[LDA] zirconium tantalum carbide (ZrTa3C4) (space group Pm-3m) (remark: doubtful: it includes the strain energy of another functional's geometry): energy of mixing from ZrC and TaC in the Fm-3m structure = -8.635 meV/atom
[PBEsol] scandium aluminum nitride (ScAlN2) (space group P3m1), Si substituting for Al (site 2 of 3), 16.7% Si substitution (remark: doubtful): net spin moment of the cell = 0.312 μB, largest spin moment on one atom = 0.047 μB
[LDA] barium strontium chloride (Ba3SrCl8) (space group Pm-3m): hole mass (harmonic mean over directions) = 1.003 m_e, shear modulus (Hill average) = 14.61 GPa, Young's modulus (Hill average) = 39.31 GPa, highest zone-centre vibration of the computed cell = 207.5 cm⁻¹, energy of mixing from SrCl2 and BaCl2 in the Fm-3m structure = 5.194 meV/atom, Poisson's ratio (Hill average) = 0.345
[PBE] silicon dioxide, (100) slab, thickness: approx. 8 Å: computed band gap = 4.6 eV
[optB86b-vdW] sodium superoxide, (010) slab, ~8 Å thick, outermost O replaced by C: density of states within about 0.2 eV of the Fermi level = 0.366 states/eV per atom
[PBEsol] intermetallic GdLi(110) slab (space group Pm-3m), d_slab = 5.2 Å: mean distance to the nearest neighbour = 3.208 Å, distance between the film's outermost nuclei = 3.788 Å, shortest distance between two atoms = 3.111 Å
[PBEsol] tin silicide (Sn3Si) (space group I-42d): density of states within about 0.4 eV of the Fermi level = 0.469 states/eV per atom, energy of mixing from Sn and Si in the I41/amd structure = 86.88 meV/atom
[rev-vdW-DF2] Ge2BiGaTe5 (space group P3m1), Br substituting for Te (site 4 of 5), 5% Br substitution: density of states within about 0.4 eV of the Fermi level = 0.374 states/eV per atom
[PET-MAD-S 1.6 (machine-learned potential)] Zn2SSe (space group R3m): volume = 21 Å³ per atom
[PBEsol] titanium disilicide, (001) slab, thickness: approx. 8 Å: lattice constant a = 4.733 Å, lattice constant b = 4.733 Å, mean distance to the nearest neighbour = 2.506 Å, height between the outermost atoms = 6.398 Å
[PW91] zinc blende cadmium(II) sulfide(110) slab (space group F-43m), d_slab = 4.2 Å: ionization energy = 6.1 eV; vs measured: CdS (phase not stated): ionisation energy 6.7 eV (single crystal, (110) face, 1x1 surface)
[Stillinger-Weber (force field)] ZnCdSSe (space group P3m1): volume = 24 Å³ per atom
[r2SCAN] AlGaPSb (space group R3m), neutral vacancy on the P sublattice, 28-atom supercell, referenced to the pure elements (remark: doubtful: it includes the strain energy of another functional's geometry): formation energy = 3.5 eV
[r²SCAN+rVV10] GeBi3SbTe7 (space group P3m1), neutral vacancy on the Te sublattice (site 3 of 7), 36-atom supercell, referenced to the pure elements (remark: doubtful): formation energy = 1.7 eV
[PBE] 4H-silicon carbide, Sb substituting for Si (site 2 of 2), on 1 of 16 sublattice sites: lattice constant a = 3.134 Å, lattice constant c = 10.23 Å, mean distance from the doped site to its 4 nearest neighbours = 2.075 Å, change in volume per atom = 2.929 %
[HSE06@PBE] WSSe (space group R3m), 2D sheet, 2-layer slab: computed band gap = 1.6 eV; vs measured: WSSe (R3m): optical gap 1.77 eV (film, 1 layer, 295 K, micro-photoluminescence peak)